Simulation summary

According to HSEsol, cubic AlSb (F-43m) (under uniaxial strain of +3% in the [110] direction, other dimensions fixed) has a calculated minimum vertical band gap of 1.950 eV. In experiments on unstrained AlSb (F-43m), the smallest direct gap is 2.22 eV.

At the GGA-PBEsol level, alpha-BeSO4 (+1.2% (001) biaxial strain) shows an out-of-plane strain ε_⊥ for the (001) orientation of -0.660 %.

At the GGA-PBEsol level, Li2PtGa (F-43m) shows a N(E) within ~0.2 eV of E_F of 0.335 states/eV per atom, an average Fermi velocity of 8.752 10⁵ m/s, a polycrystalline shear modulus in the Voigt-Reuss-Hill approximation of 36.56 GPa, an aggregate Young's modulus Y (VRH) of 96.94 GPa, a C11 of 111.9 GPa and a C12 of 83.13 GPa.

According to r2SCAN+SOC, beta-brass (CuZn) has a mean atomic volume of 12.4 Å3/atom. In experiments on it, the volume is 12.77 Å³/atom (diffraction).